Simulation summary

When SrVGe3O9 [P-6c2] is calculated with PBE+U, the magnetic moment is 0.00 μB per atom.

When rock-salt LiCl [Fm-3m] is calculated with GW (G₀W₀@PBE), the computed E_g^dir is 8.782 eV. When it is measured, the band gap is 9.5 eV (NaCl structure, approximate value).

When Ni4GaAl3 [P4/mmm] is calculated with PET-OMat-S (machine-learned potential), the formation energy is -0.58 eV per atom.

When Cu5AuSn2 [Amm2] (+0.5% biaxial strain parallel to (010)) is calculated with PBEsol, the density of states within about 0.2 eV of the Fermi energy is 0.259 states/eV per atom.

When AgCuAu2Sn2 [Cmcm] (-1.2% biaxial strain parallel to (001)) is calculated with PBE, the d_max from Sn to its first coordination shell is 3.071 angstrom and the strain perpendicular to the (001) plane is 1.303 %.

We ran LDA on Si3Ge5 [Cm] and found that its volume is 20.9 Å³ per atom.

We ran HSE06@PBE on Ga2PAs [P3m1] (-3% (10-10) biaxial strain, out-of-plane dimension fixed) and found that its computed E_g^dir is 1.511 eV. In experiments on GaP0.5As0.5 (alloy, F-43m), the smallest direct gap is 2.04 eV (polycrystal, 1e+17 carriers per cm³, 300 K, electroreflectance).

When Zn4Ta2O9 [P-3c1] (-1% biaxial strain parallel to (0001)) is calculated with PET-MAD-S 1.6 (machine-learned potential), the volume is 10.8 Å³ per atom.

We ran PET-OMAD-S+D3(BJ) (machine-learned potential) on InGaSe2 [P-6m2] (+1.6% biaxial strain in the (0001) plane) and found that its volume is 25.7 Å³ per atom.

When HfZrO4 [R-3m] is calculated with PBE (remark: doubtful: it includes the strain energy of another functional's geometry), the formation energy is -3.45 eV per atom.

When CSi3 [P-4m2] is calculated with GFN1-xTB (tight binding) (remark: without LO-TO splitting), the maximum zone-center phonon frequency (no LO-TO splitting) is 525 cm⁻¹.

When LiBGeO4 [I-4] is calculated with PBE (remark: doubtful), the hole effective mass (harmonic mean over directions) is 4.108 m_0.

We ran PBE on La5ScO9 [P3m1] (remark: doubtful) and found that its hole effective mass (harmonic mean over directions) is 5.896 m_0.

We ran SevenNet-l3i5 (machine-learned potential) on RuNiAl2 [P21] and found that its compression modulus is 161 GPa.

We ran PET-MAD-S 1.6 (machine-learned potential) on HfSiC2 [P3m1] (-0.5% biaxial strain in the (11-20) plane) and found that its strain-induced change in total energy is 0.754 meV atom⁻¹ and its average in-plane stress (tensile positive) is -1.874 GPa.

We ran PET-OMAD-S (machine-learned potential) on PbBi [C2/m] (-1% uniaxial strain parallel to [100]) (remark: doubtful: it relaxed to a cell whose proportions differ from the given one's by over 8%) and found that its strain-induced change in total energy is 0.220 meV atom⁻¹ and its stress along the uniaxial loading direction (positive for tension) is -0.216 GPa.

We ran PBE on Sr2TiSnO6 [I4/m] (-2.4% biaxial strain parallel to (001)) and found that its a is 5.514 angstrom, its c is 8.258 angstrom, its density is 5.790 g/cm3, its avg. NN distance r_NN is 2.096 angstrom, its distance from tin to the closest atom in its first coordination shell is 2.035 angstrom and its d_max from Sn to its first coordination shell is 2.106 angstrom.

When CdHg2ZnS4 [Amm2] (+4.5% biaxial strain parallel to (100)) is calculated with PBEsol, the d_max from S to its first coordination shell is 2.618 angstrom and the strain perpendicular to the (100) plane is -4.098 %.

When MgCr2O4 [Fd-3m] (-2.4% uniaxial strain along [111], other dimensions held) is calculated with PBEsol (remark: not the ground state), the magnetic moment is 0.86 μB per atom.

When SrTaNb2C6 [Cm] (-1.2% biaxial strain parallel to (010)) is calculated with PBE, the computed band gap E_g is 0.00 eV.

When WSSe [P-6m2] is calculated with PBE+D3(BJ), the computed band gap E_g is 0.85 eV. In experiments on WSSe (P3m1), the optical gap is 1.9 eV (film, 1 layer, 0 K, photoluminescence).

When BeMg2S2Se [P3m1] is calculated with PBE, the volume is 21.3 Å³ per atom.

We ran PBEsol on a sheet of Mo3S4Te2 (+0.8% uniaxial strain along a shortest lattice vector) and found that its a is 3.280 angstrom, its b lattice parameter is 16.76 angstrom, its avg. NN distance r_NN is 2.457 angstrom, its z_max − z_min of the atomic positions is 3.513 angstrom, its distance from molybdenum to the closest atom in its first coordination shell is 2.372 angstrom and its d_max from Mo to its first coordination shell is 2.699 angstrom.

We ran PBE on β-ZrMo2O8 (+1.5% biaxial strain parallel to (010)) (remark: doubtful) and found that its hole effective mass (harmonic mean over directions) is 2.040 m_0.